Crystal & Space group & System & Theory & Remark & Result & observed \\
\hline
CsMnSe2 & I-4m2 & - & BEEF-vdW & - & calculated energy band gap 0.00 eV & - \\
C54 TiSi2 & Fddd & - & r²SCAN & - & unit cell dimension a 4.779 Å; unit-cell parameter b 8.232 Å; unit cell dimension c 8.520 Å; volumetric mass density 4.124 g/cm³; mean nearest-neighbour distance 2.528 Å; avg. distance from Ti to its 10 NNs 2.669 Å & a = 4.8, b = 8.268, c = 8.552 Å (diffraction, on the paper's own axes), density 4150 kg/m³ (orthorhombic) \\
Cd2SnSiAs4 & I-4 & - & PBEsol+D3(BJ) & doubtful: the gap is so narrow that the bands may be inverted & electron effective mass m* 0.02 m_e & - \\
trigonal IrRuSrO6 & P312 & - & r²SCAN & doubtful & single-crystal elastic constant C44 37.66 GPa; largest on-site spin moment 1.436 μ_B; Voigt-Reuss-Hill Poisson ratio ν_VRH 0.327; speed of sound (longitudinal, polycrystalline) 4.960 km s⁻¹; polycrystalline shear wave velocity 2.513 km s⁻¹; elastic Debye temperature θ_D 349.1 K & - \\
orthorhombic Cd3S2Te & Cmc21 & - & PBEsol & - & heat of formation -0.54 eV/atom & - \\
trigonal ZnSe & P3m1 & +3% biaxial strain parallel to (0001) & PBEsol & without LO-TO splitting & highest Γ-point phonon frequency 236 cm^-1 & unstrained ZnSe (zinc blende, F-43m): highest zone-centre phonon 205 cm⁻¹ (powder, 300 K, Raman scattering) \\
Ba2SrPbSe4 & P2/m & +0.75% biaxial strain in the (001) plane & PBEsol & - & calculated minimum direct band gap 2.187 eV & - \\
MgZnO2 & Cmmm & +1.5% biaxial strain in the (001) plane & MS1 & - & mean atomic volume 12.8 Å3/atom & - \\
tetragonal AlZnY2 & P4/mmm & - & r²SCAN & - & phonon contribution to the basal-plane electrical resistivity at room temperature 32.63 uOhm cm; e-ph resistivity at room temperature (I ∥ c) 36.24 uOhm cm; mean free path of electrons at room temperature 6.479 nm & - \\
orthorhombic Cd3ZnS2Te2 & Fmm2 & - & PBEsol & - & direction-averaged hole mass m_h (harmonic mean) 0.175 m_e; arithmetic mean of the Voigt and Reuss shear moduli 17.51 GPa; VRH-averaged elastic modulus E 47.24 GPa; Voigt-Reuss-Hill Poisson ratio ν_VRH 0.349; speed of sound (longitudinal, polycrystalline) 3.730 km s⁻¹ & - \\
monoclinic CdZnCa4As4 & Cm & - & r²SCAN+D3(BJ) & - & calculated energy band gap 1.32 eV & - \\
monoclinic Sr2Ge4Sb3As & Cm & - & PBEsol & - & softest optical mode frequency at q = 0 (negative if unstable) 48.36 cm^-1 & - \\
trigonal FeRuBaO6 & P312 & - & PBEsol+SOC & doubtful & D(E) averaged from about 0.2 eV below to about 0.2 eV above E_F 0.445 states/eV per atom; largest on-site spin moment 1.690 μ_B; maximum absolute local orbital moment 0.038 μ_B & - \\
monoclinic Pb3MgS4 & C2/m & - & LC-ωPBE & - & calculated minimum direct band gap 5.908 eV & - \\
monoclinic W5Mo3 & C2 & - & r²SCAN & - & electrical resistivity at 300 K 5.6 uOhm cm & - \\
orthorhombic Al2GaN3 & Imm2 & +2% biaxial strain parallel to (001) & HSE06+BSE & - & index of refraction n at a wavelength of 589 nm accounting for electron-hole attraction 2.297 & Al2GaN3 (alloy, P63mc): refractive index 2.211 (film, along c, prism coupling at 632.8 nm) \\